DFT results

hexagonal graphite (C), sheet, 2 monolayers; DFT (LDA) (remark: doubtful); work function 4.58 eV [experiment: C (graphene, P63/mmc): work function = 4.39 eV (monolayer, threshold X-PEEM)]
AlB2, (11-20) film, with a thickness of about 8 Å; SCAN; work function 4.89 eV
ordered NiGe0.5Si0.5 (Pmc21), (010) face, slab thickness = 17.2 Å; DFT (r2SCAN); work function 4.40 eV
NaLaNi2O4 (Amm2), (010) surface, 3.6 Å film; DFT (PBE); work function 2.57 eV
GeSb2S2Te2, tin at the antimony position (site 1 of 2) in a sheet, 25% Sn substitution; DFT (r2SCAN) (remark: doubtful); work function 5.05 eV
3R-TaSe2 (R3m), sheet, 2 monolayers; r2SCAN+rVV10; work function 5.58 eV [experiment: TaSe2 (P63/mmc): work function = 5.5 eV (film, 4 layers, in-situ ultraviolet photoemission)]
TiNbRu2, (110) film, about 9 Å thick; DFT (r2SCAN); work function 4.48 eV
La3Mg, (111) film, thickness ~12 Å, Ag replacing the outermost La atoms; DFT (PBE); work function 3.47 eV
NaBi, (110) film, slab thickness ca. 12 Å, Miller indices {100} in the underlying cubic lattice, Li substitution at the outermost Na positions; RPBE; work function 3.93 eV
TiGeSi (Fdd2), (010) face, slab thickness = 10.8 Å; DFT (PBEsol); work function 3.96 eV
Hf3N2 (R3m), (11-20) face, slab thickness = 4.8 Å; DFT (PBE); work function 3.51 eV
Ga2PSb (R-3m), (11-20) surface, 7.4 Å film; RPBE+D3; work function 4.15 eV
Ge2Sb2Te5 (Cm), (010) surface, 9.0 Å film; LAK; work function 4.53 eV [experiment: Ge2Sb2Te5 (metastable rock salt, Fm-3m): work function = 5.1 eV (film, (111) face, laser photoemission)]
TaMoSeS3, sheet; r2SCAN+rVV10 (remark: doubtful); work function 6.06 eV
oP10-FeB4, (010) face, slab thickness = 7.9 Å; DFT (PBEsol) (remark: doubtful); work function 5.84 eV
NiNb2S5 (Cmcm), sheet, 1 layer; PBE+D3(BJ); work function 5.58 eV
HfWN2 (P-6m2), (11-20) face, slab thickness = 5.8 Å; DFT (PBEsol); work function 4.15 eV
NiAs-type NiSb, (11-20) face, slab thickness = 3.9 Å; r2SCAN+rVV10; work function 4.44 eV
RuCuAl4 (P4/mmm), (101) face, slab thickness = 6.7 Å; DFT (PBE); work function 4.35 eV
WC-type NbN, (11-20) face, slab thickness = 8.8 Å; r2SCAN+SOC; work function 4.13 eV [experiment: NbN (phase not stated): work function = 3.92 eV]
NiAgAl2 (R-3m), (11-20) face, slab thickness = 7.0 Å; DFT (PBEsol); work function 4.49 eV
CuSn4 (Ccce), (110) face, slab thickness = 5.7 Å; DFT (PBE); work function 4.25 eV
ordered W0.4Mo0.6 (C2/m), (100) face, slab thickness = 19.4 Å; DFT (LDA); work function 4.42 eV
ordered Al0.5In0.5N (R-3m), (11-20) face, slab thickness = 7.6 Å; DFT (PBE); work function 4.43 eV